Q: What does PBEsol give for A15 Nb3Al?
A: The volume is 17 Å³ per atom.

Task: estimate the PBEsol result for trigonal Sc2CS (space group P3m1, no. 156).
Answer: volume 19 Å³ per atom

Task: estimate the PBE result for the (110) surface of rock-salt ScN (space group Fm-3m) (8.0 Å film).
Answer: surface energy 2.8 J/m²

Q: What does PBEsol give for La2AlGaO6 (space group C2/m)?
A: The mean electron effective mass is 0.69 electron masses.

Task: estimate the PBEsol result for the (100) face of orthorhombic TiPtSiGe (space group Pmn2_1, no. 31) (7.2-Å-thick slab) (remark: doubtful: it includes the strain energy of another functional's geometry).
Answer: surface energy 1.7 J/m²

Q: What does PBE give for tetragonal BeZnS2 (beryllium zinc sulfide) (space group P-4m2, no. 115)?
A: The highest zone-centre vibration of the computed cell is 549.8 cm⁻¹ and the energy of mixing from BeS and ZnS in the F-43m structure is 35.86 meV/atom.

Task: estimate the r²SCAN+rVV10 result for monoclinic MgZn2Si3N6 (space group Cm, no. 8) (remark: doubtful).
Answer: hole mass (harmonic mean over directions) 0.765 m_e

Task: estimate the PBE result for a sheet of Hf3S3Te2Se.
Answer: ionization potential 5.0 eV

Task: estimate the PBE result for orthorhombic intermetallic ZrSn2 (space group Fddd, no. 70).
Answer: density of states within about 0.2 eV of the Fermi level 0.374 states/eV per atom

Q: What does PBEsol give for Sc4GaN5 (space group C2/m)?
A: The lattice constant a is 10.34 Å, the lattice constant b is 3.131 Å, the lattice constant c is 7.644 Å, the density is 4.898 g/cm³, the mean distance to the nearest neighbour is 2.195 Å and the β of the conventional cell is 118.8 °.

Q: What does PBEsol give for a neutral vacant Cr site (Va_{Cr}) in orthorhombic CrMnO4 (chromium manganese oxide) (space group Cmmm, no. 65) (24-atom supercell)?
A: The mean outward shift of the defect site's first shell of neighbours is 0.123 Å and the largest shift of a host atom is 0.179 Å.

Task: estimate the r²SCAN+D3(BJ) result for a neutral vacant Se site (Va_{Se}) in beta-InSe (32-atom cell, In-rich growth conditions).
Answer: formation energy 1.4 eV

Q: What does PET-OMat-S+D3(BJ) (machine-learned potential) give for K3SbS4 (space group Cmc21)?
A: The volume is 28 Å³ per atom.
In the lab, it shows a volume of 29.12 Å³/atom (diffraction).

Q: What does AM05 give for a neutral P vacancy (site 1 of 2) in Al7P2As5 (space group R3m) (56-atom cell) (remark: doubtful: the moment doesn't fit the electron count, so bands are partly filled on this k-mesh)?
A: The theoretical widest gap near the Fermi level is 0.298 eV and the theoretical gap between filled and empty levels is 0.000 eV.

Q: What does PBE give for the (110) face of L10 MnGa (space group P4/mmm, no. 123) (7.6-Å-thick slab) (remark: doubtful: it includes the strain energy of another functional's geometry)?
A: The surface energy is 1.4 J/m².

Q: What does PBE give for hexagonal Cs3Y3N2 (cesium yttrium nitride) (space group P-62m, no. 189)?
A: The density of states within about 0.4 eV of the Fermi level is 0.965 states/eV per atom.

Task: estimate the r2SCAN result for the (110) face of tetragonal Li3Cl2I (space group I4/mmm, no. 139) (8.2-Å-thick slab) (remark: doubtful).
Answer: mean distance to the nearest neighbour 2.525 Å and shortest distance between two atoms 2.376 Å

Q: What does PBE give for the (110) surface of Sc4InN5 (space group I4/mmm) (4.5 Å film)?
A: The electron affinity is 2.7 eV.

Q: What does PBE+D3(BJ) give for a sheet of tetragonal FeS (iron sulfide) (space group P4/nmm, no. 129) (3-layer-thick film) (remark: doubtful)?
A: The cleavage energy is 0.5 J/m².

Task: estimate the PBEsol result for Heusler Ni2MnSn (space group Fm-3m, no. 225).
Answer: net magnetic moment 1.0 μB per atom
As measured, Ni2MnSn (Fm-3m) has a saturation moment per atom of 1.05 μB (L2_1 Heusler).

Task: estimate the PBEsol result for monoclinic NaLiS2 (sodium lithium sulfide) (space group C2/m, no. 12).
Answer: elastic Debye temperature 386.0 K

Q: What does PBE give for orthorhombic WMoN2 (tungsten molybdenum nitride) (space group Pmm2, no. 25)?
A: The density of states within about 0.4 eV of the Fermi level is 0.543 states/eV per atom.

Task: estimate the PET-OMAD-S+D3(BJ) (machine-learned potential) result for a La atom occupying a Hf lattice site (La_{Hf}) in monoclinic HfSnS2Se2 (space group Pm, no. 6) (1 of 4 replaced).
Answer: substitution energy 0.4 eV

Q: What does PBE give for an Ag atom occupying a Ni lattice site (Ag_{Ni}) in monoclinic intermetallic RhPtNiAl3 (space group C2, no. 5) (1 of 4 replaced)?
A: The density of states within about 0.4 eV of the Fermi level is 0.431 states/eV per atom.

Task: estimate the SCAN result for Sn3Si7 (space group I-4m2).
Answer: density of states within about 0.4 eV of the Fermi level 0.118 states/eV per atom

Task: estimate the PBEsol result for a neutral vacant Si site (Va_{Si}) (site 1 of 2) in orthorhombic GeSi3O8 (space group Cmmm, no. 65) (24-atom supercell) (remark: doubtful: the moment doesn't fit the electron count, so bands are partly filled on this k-mesh).
Answer: net spin moment of the cell 3.657 μB and largest spin moment on one atom 0.444 μB

Q: What does PBEsol give for the (001) face of monoclinic intermetallic AgCu (space group C2/m, no. 12) (8.6-Å-thick slab)?
A: The surface energy is 1.3 J/m².

Q: What does PBEsol give for tetragonal Pt2Si?
A: The formation energy is -0.7 eV per atom.
In experiments on it, the formation enthalpy is -190 kJ/mol (298.15 K, calorimetry).

Task: estimate the AM05 result for a Cu atom occupying a Mn lattice site (Cu_{Mn}) in cubic perovskite CsMnF3 (1 of 6 replaced).
Answer: net spin moment of the cell 4 μB and largest spin moment on one atom 4.559 μB

Q: What does PBEsol give for a Pb atom occupying a Zr lattice site (Pb_{Zr}) (site 2 of 2) in monoclinic HfZr2TiN4 (hafnium zirconium titanium nitride) (space group P2/m, no. 10) (1 of 8 replaced)?
A: The substitution energy is 7.7 eV.

Task: estimate the GFN1-xTB (tight binding) result for wurtzite GaP.
Answer: volume 23 Å³ per atom
Experimentally, GaP (F-43m) has a volume of 20.24 Å³/atom (diffraction).

Q: What does SevenNet-0 (machine-learned potential) give for trigonal GaAlNP (space group P3m1, no. 156)?
A: The elastic constant C44 is 35.26 GPa, the Poisson's ratio (Hill average) is 0.340, the Vickers hardness (empirical estimate) is 4.806 GPa, the longitudinal speed of sound in a polycrystal is 6.013 km/s, the transverse speed of sound in a polycrystal is 2.964 km/s and the elastic Debye temperature is 391.3 K.